## PbVO2F3 (space group Cc)
GGA-PBE results
cell volume per atom: 22.9 A^3/atom

## Cu3Ru4O12 (space group Im-3)
r²SCAN results
cell volume per atom: 10.4 A^3/atom

## Ti2SnGeO6 (space group R3)
r²SCAN+rVV10 results
cell volume per atom: 14.4 A^3/atom

## Li3NiO4 (space group P41212)
r²SCAN+U results
cell volume per atom: 8.0 A^3/atom

## CaMg5N4 (space group P-3m1)
r²SCAN results
cell volume per atom: 12.2 A^3/atom

## WB4 (space group P63/mmc), no spin
r²SCAN results
cell volume per atom: 8.3 A^3/atom

## Mn4Co4N (space group P4/mmm)
r²SCAN results
cell volume per atom: 11.2 A^3/atom

## Hf2VO5 (space group Cmcm)
GGA-PBE results
cell volume per atom: 13.6 A^3/atom

## Nb7Re3Ru2Ge6 (space group P1)
r²SCAN results
cell volume per atom: 15.8 A^3/atom

## Na4WO5 (space group P-1)
GGA-PBE results
cell volume per atom: 12.5 A^3/atom

## Ni3RhO6 (space group R3)
r²SCAN results
cell volume per atom: 9.4 A^3/atom

## La2Ni2O5 (space group P42/m)
GGA-PBE results
cell volume per atom: 13.4 A^3/atom

## 3R-ZrCl2 (space group R3m)
r²SCAN results
cell volume per atom: 22.6 A^3/atom
experiment: volume = 21.33 Å³/atom (diffraction)

## Rb3Y2H8 (space group I4/mmm)
GGA-PBE results
cell volume per atom: 17.6 A^3/atom

## CuMoS2 (space group Pc)
r²SCAN results
cell volume per atom: 16.6 A^3/atom

## YPt2Ge2 (space group Fmmm), no spin
r²SCAN results
cell volume per atom: 18.7 A^3/atom